{"compound": "monoclinic PbMg₂ZnSe₄", "space_group": "Pm, #6", "method": "PBEsol+D3(BJ)", "calculated smallest direct gap [eV]": 1.536}
{"compound": "LaTeBr", "space_group": "P4/nmm", "method": "WC", "calculated smallest direct gap [eV]": 0.308}
{"compound": "monoclinic MgGa₂Se₂Te₂", "space_group": "C2, #5", "method": "PBEsol", "calculated smallest direct gap [eV]": 1.456}
{"compound": "orthorhombic Sr₂CdAsSb", "space_group": "Cmc2₁, #36", "method": "DD-r2SCANH", "calculated smallest direct gap [eV]": 1.171}
{"compound": "tetragonal Ba₂MgS₂Cl₂", "space_group": "I4/mmm, #139", "method": "DD-RSH-CAM", "calculated smallest direct gap [eV]": 4.987}
{"compound": "CaSnS3", "space_group": "Pnma", "method": "HSE06", "calculated smallest direct gap [eV]": 1.536, "measured": "CaSnS3 (orthorhombic, Pnma): band gap = 1.72 eV (film)"}
{"compound": "Sn2Pb2S2TeSe", "space_group": "Pm", "system": "+1.2% uniaxial strain along [100]", "method": "GW (G₀W₀@PBEsol)", "calculated smallest direct gap [eV]": 1.287}
{"compound": "orthorhombic BaSrZr₂O₆", "space_group": "Imm2, #44", "method": "HSE12", "calculated smallest direct gap [eV]": 5.587}
{"compound": "monoclinic FePTe", "space_group": "P2₁/c, #14", "system": "on the lattice of FeAsTe", "method": "MS0", "calculated smallest direct gap [eV]": 1.263}
{"compound": "orthorhombic Ga₂STe₂", "space_group": "Imm2, #44", "method": "M11", "calculated smallest direct gap [eV]": 6.702}
{"compound": "rhombohedral Ag₃TiF₇", "space_group": "R3m, #160", "system": "-2% uniaxial strain along [11-20]", "method": "optB88-vdW", "calculated smallest direct gap [eV]": 1.650}
{"compound": "rhombohedral RbNa₂YCl₆", "space_group": "R3, #146", "method": "TASK", "calculated smallest direct gap [eV]": 7.089}
{"compound": "monoclinic InGaAl₂N₄", "space_group": "Cm, #8", "method": "HSE06", "calculated smallest direct gap [eV]": 2.966}
{"compound": "cubic Ca₂CdTeO₆", "space_group": "Fm3̄m, #225", "method": "r2SCAN0", "calculated smallest direct gap [eV]": 4.707, "measured": "Ca2CdTeO6 (P21/c): band gap = 3.9 eV (powder, diffuse reflectance)"}
{"compound": "sphalerite-type cadmium telluride", "system": "+1% uniaxial strain along [111], other dimensions held", "method": "DD-RSH-CAM", "calculated smallest direct gap [eV]": 1.498, "measured": "unstrained CdTe (F-43m): band gap = 1.45 eV (298 K)"}
{"compound": "monoclinic SnSe₂O₆", "space_group": "P2₁/c, #14", "method": "r2SCANh", "calculated smallest direct gap [eV]": 5.137}